Computed values

r²SCAN run on K₂S₂O₇ in C2/c, no. 15 finished: bulk modulus = 27 GPa
r²SCAN run on CoCu₈ in I4/mmm, no. 139 finished: bulk modulus = 162 GPa
r²SCAN run on Au finished: bulk modulus = 154 GPa [expt.: bulk modulus 167 GPa (fcc, ultrasonic)]
r²SCAN run on Rb₂CrF₆ in I4/mmm, no. 139 finished: bulk modulus = 21 GPa
r2SCAN+rVV10 run on Rb₂Sb₂Te₅ in P1̄, no. 2 finished: bulk modulus = 15 GPa
r²SCAN run on MgWRu2 in Fm-3m finished: bulk modulus = 246 GPa
r2SCAN+U run on MnPdO₄ in P2₁/c, no. 14 finished: bulk modulus = 219 GPa
r2SCAN+U run on CaV3O6 in C2 finished: bulk modulus = 163 GPa
r2SCAN+U run on SrMn2F6 in P-31m finished: bulk modulus = 66 GPa
r2SCAN+U run on Li₂CuO₂ in Immm, no. 71 finished: bulk modulus = 100 GPa
r2SCAN+rVV10 run on Sr3Y4O9 in R3 finished: bulk modulus = 121 GPa
r²SCAN run on KSr₄(BO₃)₃ in Ama2, no. 40 finished: bulk modulus = 84 GPa